[MACE-MPA-0 (machine-learned potential)] Ag3Ni (P4/mmm, No. 123): mean atomic volume = 16.2 Å³/atom
[PBE] GaLa2O6Sc (P4/mmm, No. 123): mean atomic volume = 12.8 Å³/atom
[MACE-MPA-0 (machine-learned potential)] Ta3Nb5N8 (P3m1), -2.4% biaxial strain in the (0001) plane: mean atomic volume = 10.6 Å³/atom
[PET-MAD-S 1.6 (machine-learned potential)] O5SnW (Cm, No. 8): mean atomic volume = 12.8 Å³/atom
[SevenNet-0 (machine-learned potential)] MnSe (R-3m), +2% biaxial strain in the (11-20) plane: mean atomic volume = 20.6 Å³/atom; vs lab value: unstrained MnSe (P63mc): volume = 24.70 Å³/atom (diffraction)
[PBEsol] CaO3Ru (Pnma, No. 62), ε_[100] = -0.8%, uniaxial: mean atomic volume = 11.1 Å³/atom; vs lab value: unstrained CaO3Ru (Pnma): volume = 11.29 Å³/atom (diffraction)
[LDA] MnP-type GePt, +1.5% (001) biaxial strain: mean atomic volume = 16.0 Å³/atom; vs lab value: unstrained GePt (Pnma): volume = 16.14 Å³/atom (diffraction)
[PBE] Ge7Ni4Ti4 (I4/mmm, No. 139): mean atomic volume = 14.3 Å³/atom
[PBE] magnetite (Fe3O4) (Fd-3m, No. 227) (remark: not the ground state): mean atomic volume = 11.1 Å³/atom; vs lab value: volume = 10.56 Å³/atom (diffraction)
[PW91] HfO4Sn (Pnc2, No. 30): mean atomic volume = 12.5 Å³/atom
[PBE+D3(BJ)] GeLi2MgO4 (C2/m, No. 12): mean atomic volume = 9.0 Å³/atom
[PBE] Co4Fe2InSi (R-3m, No. 166): mean atomic volume = 12.3 Å³/atom
[AM05] H4MgSr (P4/mmm, No. 123): mean atomic volume = 12.5 Å³/atom
[rSCAN] Nb (Im-3m, No. 229): mean atomic volume = 18.2 Å³/atom; vs lab value: volume = 18.07 Å³/atom (diffraction)
[LAK] PdPtSn8 (C222, No. 21), ε_[100] = +1.5%, uniaxial: mean atomic volume = 26.4 Å³/atom
[rev-vdW-DF2] HfTiSe4 (P-3m1), +2% uniaxial strain along [11-20]: mean atomic volume = 23.4 Å³/atom
[PBE+U] CrF5KNa (Cmcm, No. 63): mean atomic volume = 15.3 Å³/atom
[MACE-MPA-0 (machine-learned potential)] BaO3Re (P63mc, No. 186) (remark: doubtful: it relaxed to a cell whose proportions differ from the given one's by over 8%): mean atomic volume = 15.2 Å³/atom
[r²SCAN] β-HGaO2 (Pmn21), +1% biaxial strain in the (001) plane: mean atomic volume = 8.0 Å³/atom; vs lab value: unstrained HGaO2 (Pnma): volume = 8.19 Å³/atom (diffraction)
[PET-OMat-S+D3(BJ) (machine-learned potential)] ordered AlP0.8As0.2 (I-4, No. 82): mean atomic volume = 20.7 Å³/atom
[PBE] AuMn2Zn (P4/mmm, No. 123), ε_[110] = +2.25%, uniaxial (remark: not the ground state): mean atomic volume = 15.5 Å³/atom
[rigid-ion Morse (force field)] ordered Mg0.25Zn0.75O (Amm2, No. 38), ε_[100] = -2%, uniaxial: mean atomic volume = 12.3 Å³/atom
[CHGNet 0.3.0 (machine-learned potential)] CdHg3Mg2O6 (R3, No. 146): mean atomic volume = 16.0 Å³/atom
[PET-OMAD-S (machine-learned potential)] Sr2TiSnO6 (P4/mmm), at 9 GPa: mean atomic volume = 12.0 Å³/atom